DFT results

compound & space group & system & functional & volume [Å³ per atom] & experimental value \\
\hline
gallium aluminum phosphide (Ga$_{3}$AlP$_{4}$) & P$\bar{4}$m2, tetragonal & - & PET-MAD-S 1.6 (machine-learned potential) & 20.3 & - \\
cadmoselite (CdSe) & - & -1.5% axial strain in the [0001] direction & LAK & 30.3 & unstrained CdSe (P63mc): volume = 28.05 Å³/atom (diffraction) \\